Calculated properties

formula	symmetry	case	experiment	functional	remark	calculated band gap [eV]
ErP	Fm-3m	-	-	TPSS	not the ground state	0.00
Pb2ZrSnO6	Pmm2	(001) plane strained biaxially by +1%, remaining dimensions unchanged	-	HSE06@PBE	-	3.33
MoGa	P213	in the MoSi lattice	-	WC	-	0.00
KMo3S3	P63/m	-	-	LDA	-	0.00
cubic perovskite SrTiO3	-	-2% (001) biaxial strain	unstrained SrTiO3 (perovskite, Pm-3m): band gap = 3.25 eV (ellipsometry)	HSE06	-	3.34
Y2Sc2InGa2N7	Imm2	(010) plane strained biaxially by +2%, remaining dimensions unchanged	-	r²SCAN	-	1.43
ordered Sc0.75In0.25N	R-3m	+1.5% strain along the [1-100] axis, no transverse cell relaxation	-	PBE	-	0.69
ordered Mg0.5Cd0.25Zn0.25O	Pm	-	-	GW (G₀W₀@PBE)	-	2.41
ordered HgS0.5Se0.5	R-3m	in the Pb2SSe lattice	-	PW91	-	0.00
GeCSi6	Cm	-	-	AM05	-	0.00
Zr2V2WRe	C2/m	-	-	PBEsol	-	0.00
2H-AlP	-	-	AlP (F-43m): band gap = 2.45 eV (300 K, indirect)	revPBE	-	2.01
Ni2BiBr	P-6m2	at 10 GPa	-	HSE06	-	0.00
GeTiO4	Cmmm	-	-	HSE06	-	2.91
Ru3CoNi8	Pmmm	-	-	PBEsol	-	0.00
Ba2ScTaO6	P4/mmm	+1.5% biaxial strain in the (110) plane	unstrained Ba2ScTaO6 (Fm-3m): band gap = 4.66 eV (powder, diffuse reflectance)	PBE	doubtful	1.06